According to r2SCAN+D3(BJ), C₂H₉N₄O₄As (space group Cc, monoclinic) has a cell volume per atom of 9.1 Å3/atom. At the HSE level, Y₂W (space group I4/mmm, tetragonal) (8 GPa) shows a cell volume per atom of 23.4 Å3/atom. At the GGA-PBEsol level, KNa₂AgO₂ (space group I4/mmm, tetragonal) shows a cell volume per atom of 17.3 Å3/atom. According to GGA-PBEsol, Co4FeVS8 (space group R3m) has a cell volume per atom of 14.1 Å3/atom. At the rev-vdW-DF2 level, alpha-nitrogen (space group Pa3̄, cubic) (uniaxial strain ε = -3.6% along [110]) shows a cell volume per atom of 20.7 Å3/atom. According to WC, NaTi2O4 (space group Fd-3m) has a cell volume per atom of 11.5 Å3/atom. Experiment gives NaTi2O4 (Pnma) a volume of 10.51 Å³/atom (diffraction). According to r²SCAN, In3GeN (space group Pm-3m) (at 12 GPa) has a cell volume per atom of 18.0 Å3/atom. According to PET-OMat-S (machine-learned potential), Zr₄In₂AlGa (space group Cmmm, orthorhombic) ((001) biaxial strain, ε = -1%) has a cell volume per atom of 20.5 Å3/atom. At the LDA level, HfZrB4 (space group P6/mmm) shows a cell volume per atom of 9.7 Å3/atom. At the HSE level, Ba₄CuAuBi₂ (space group P4/mmm, tetragonal) shows a cell volume per atom of 36.5 Å3/atom. According to GGA-PBEsol, TiNbN (space group P4/nmm, tetragonal) has a cell volume per atom of 12.5 Å3/atom. At the LDA level, Cu2PbAs2 (space group I-42d) shows a cell volume per atom of 20.8 Å3/atom. At the PET-MAD-S 1.6 (machine-learned potential) level, Sr₄AsBr₅ (space group C2/m, monoclinic) shows a cell volume per atom of 36.4 Å3/atom. At the r²SCAN level, In₂NSb (space group P3m1, trigonal) shows a cell volume per atom of 22.5 Å3/atom. At the GGA-PBEsol level, Pb₇Se₃Te₄ (space group R3̄m, rhombohedral) (uniaxial strain ε = -0.8% along [0001]) shows a cell volume per atom of 31.1 Å3/atom. According to HSE, D019 WCo₃ (space group P6₃/mmc, hexagonal) ((0001) biaxial strain, ε = -1.2%) (remark: doubtful) has a cell volume per atom of 11.3 Å3/atom. Experimentally, unstrained WCo3 (P63/mmc) has a volume of 11.69 Å³/atom (diffraction).